According to DFT-r2SCAN, C14 HfAl₂ has a calculated band gap of 0.0 eV.
According to LAK, rhombohedral Cs₂K₂BeP₂ in R3̄m has an energy of formation of -0.5 eV/atom.
At the r2SCAN+rVV10 level, hexagonal NbBS in P6₃/mmc shows an energy of formation of -1.1 eV/atom.
When PbF2 (Fm-3m) is measured, the volume is 18.02 Å³/atom (diffraction). According to r2SCAN+rVV10, PbF2 in P-62c has a volume of 16 Å³/atom.
According to DFT-PBE, TlBiCl4 in C2/c has a calculated band gap of 3.0 eV.
According to r2SCAN+rVV10, hexagonal ThOsBr in P6₃/mmc has an energy of formation of -1.0 eV/atom.
According to DFT-r2SCAN, orthorhombic ThIrPdPt in Pmmm has a volume of 18 Å³/atom.
At the DFT-r2SCAN level, LuPdGa2 in Cmcm shows a volume of 18 Å³/atom.
According to DFT-PBE, cubic Mn₃IrSi in P2₁3 has an energy of formation of -0.3 eV/atom.
According to r2SCAN+U, cubic LiBeCr₄O₈ in F4̄3m has a calculated band gap of 0.0 eV.
According to r2SCAN+rVV10, monoclinic Ge₄AsPS₄ in C2/m has an energy of formation of -0.2 eV/atom.
According to DFT-PBEsol, ThCuGa in I41md has a net moment of 0.0 μB/atom.
According to r2SCAN+U+rVV10, monoclinic Fe₃Br₅F₂ in P2/m has a largest atomic moment of 3.97 μB, a magnetisation of 0.15 T and a lead of parallel spins over the best other order of -2 meV per magnetic atom.
According to DFT-r2SCAN, trigonal LiLaS₂ in P3m1 has a calculated band gap of 3.3 eV.
At the DFT-PBE level, double perovskite Ba₂YOsO₆ shows a density of 7.23 g/cm³, an energy above competing phases of -49 meV/atom and a cohesive energy of 6.00 eV/atom.
According to DFT-PBE, rhombohedral Y₂O₃ in R3̄c has a net moment of 0.0 μB/atom.